{"compound": "Ca2WSeO8", "space_group": "P2/c", "method": "DFT-r2SCAN", "volume [Å³ per atom]": 13}
{"compound": "NaLiZnS2", "space_group": "P3m1", "system": "+1.5% biaxial strain in the (0001) plane, other dimensions held", "method": "DFT-HSE06", "mean electron mass [electron masses]": 0.23}
{"compound": "Lu3As2Se", "space_group": "P-3m1", "system": "on the lattice of Sc3As2Se", "method": "DFT-HSE06", "density of states within about 0.2 eV of the Fermi level [states/eV per atom]": 0.184}
{"compound": "MoNi4Cu", "space_group": "I422", "method": "PET-OMat-S (machine-learned potential)", "remark": "without LO-TO splitting", "top optical phonon [cm⁻¹]": 332}
{"compound": "Hf2Ge", "space_group": "I4/mcm", "system": "+3% uniaxial strain along [110], other dimensions held", "expt.": "unstrained Hf2Ge (I4/mcm): band gap 0 eV (metallic, no gap)", "method": "r²SCAN+D3(BJ)+SOC", "computed band gap [eV]": 0.0}
{"compound": "AgScSe2", "space_group": "P3m1", "method": "DFT-PBEsol", "hole mass (harmonic mean over directions) [m_e]": 0.306, "shear modulus (Hill average) [GPa]": 17.03, "Young's modulus (Hill average) [GPa]": 47.17, "elastic constant C11 [GPa]": 93.40, "elastic constant C12 [GPa]": 47.08}
{"compound": "Ti5Cd3", "space_group": "Cmmm", "method": "PET-MAD-S 1.6 (machine-learned potential)", "remark": "without LO-TO splitting", "top optical phonon [cm⁻¹]": 239}
{"compound": "dititanium carbide", "space_group": "P-3m1", "method": "GFN1-xTB (tight binding)", "elastic constant C44 [GPa]": 89.60, "Poisson's ratio (Hill average)": 0.300}
{"compound": "tungsten disulphide", "space_group": "P-6m2", "system": "at 4.5 GPa", "expt.": "WS2 (single-layer 2H, P63/mmc): hole mass 0.45 m_e (monolayer, doped, 85 K, ARPES)", "method": "DFT (LDA)", "hole mass (harmonic mean over directions) [m_e]": 0.823}
{"compound": "HfS2I2", "space_group": "P-1", "method": "r²SCAN+D3(BJ)", "volume [Å³ per atom]": 30}
{"compound": "WMo3S7Te", "space_group": "Pm", "method": "GFN1-xTB (tight binding)", "remark": "doubtful: it relaxed to a cell whose proportions differ from the given one's by over 8%", "computed smallest direct gap [eV]": 1.012}
{"compound": "Mg2TaN3", "space_group": "C2/c", "system": "+0.75% uniaxial strain along [010]", "method": "mBEEF", "computed band gap [eV]": 2.0}